Computed values

According to BLYP, Hf4Sn2SiGeO16 (Pmmm) has a conduction-band effective mass of 0.36 m_0. At the DFT-r2SCAN level, orthorhombic In$_2$VPO$_8$ (Amm2) shows a unit-cell edge length a of 6.745 angstrom, a unit cell dimension b of 5.546 angstrom, a cell length c of 8.246 angstrom, a density ρ of 4.732 g/cm^3, a nearest-neighbor distance averaged over all atoms of 1.700 angstrom and a min. In–1NN distance of 2.096 angstrom. At the DFT-PBEsol level, rhombohedral ZrRuN$_2$ (R$\bar{3}$m) shows an atomic volume of 10.4 Å3/atom. According to DFT-PBE, InScN2 (P4/mmm) has a conduction-band effective mass of 0.09 m_0. Experiment gives CdTiO3 (phase not stated) a formation enthalpy of -1231.8 kJ/mol (298 K). At the SevenNet-0+D3(BJ) (machine-learned potential) level, rhombohedral CdTiO$_3$ (cadmium titanate) (R3c) shows an E$_{form}$ of -2.32 eV/atom. At the DFT-PBEsol level, tetragonal Ni$_2$NF (P$\bar{4}$m2) shows a ⟨v$_F$⟩ of 1.702 10⁵ m/s. According to PBE+D3(BJ), trigonal HfZrTiTe$_6$ (P3m1) (-1.5% biaxial strain parallel to (0001)) has a ΔE vs. the undeformed cell of 3.457 meV atom⁻¹ and an average of the two in-plane principal stresses (tension taken as positive) of -1.399 GPa. As measured, unstrained Li2SrSnS4 (I-42m) has a band gap of 3.1 eV (powder, optical absorption edge). At the DFT-PBEsol level, tetragonal Li$_2$SrSnS$_4$ (I$\bar{4}$2m) (+2.4% [100] uniaxial strain) shows a calculated direct gap E$_g$,dir of 2.409 eV. At the vdW-DF level, tetragonal Sr$_3$HfTi$_2$O$_9$ (P4/mmm) (under 7.5 GPa) shows a conduction-band effective mass of 0.62 m_0. At the DFT (LDA) level, monoclinic PtNi$_5$ (P2/m) shows a total magnetic moment per atom of 0.59 μ_B/atom. At the SevenNet-0 (machine-learned potential) level, rhombohedral InSc$_4$N$_5$ (R3m) shows a polycrystalline shear modulus in the Voigt-Reuss-Hill approximation of 47.08 GPa, a Hill-averaged Young's modulus of 127.1 GPa, a c$_{11}$ of 223.2 GPa, a c$_{12}$ of 112.2 GPa, a c$_{13}$ of 93.50 GPa and a c$_{33}$ of 227.3 GPa. At the DFT-PBEsol level, a sheet of VSnS$_4$ (+2% in-plane biaxial strain) (remark: without LO-TO splitting) shows a top zone-centre optical mode of 329 cm^-1. At the DFT (LDA) level, monoclinic W$_3$Ti$_4$MoSi$_8$ (Pm) shows an E$_{form}$ of -0.47 eV/atom. At the PBE+rVV10L level, tetragonal CrFeZnIn (P4mm) shows a calculated band gap E$_g$ of 0.00 eV. According to DFT-PBE, Pb4S3Se (Cmmm) (+3% biaxial strain in the (001) plane) has an atomic volume of 28.9 Å3/atom. At the DFT-r2SCAN level, a sheet of Sn$_3$Se$_4$S$_2$ (uniaxial ΔL/L$_0$ = +2% along the in-plane direction orthogonal to a shortest lattice vector) shows an IP of 6.60 eV.